At the WC level, Au (gold) (under uniaxial strain of +3% in the [110] direction) shows a volume per atom of 17.3 Å^3/atom. When unstrained Au (Fm-3m) is measured, the volume is 16.96 Å³/atom (diffraction).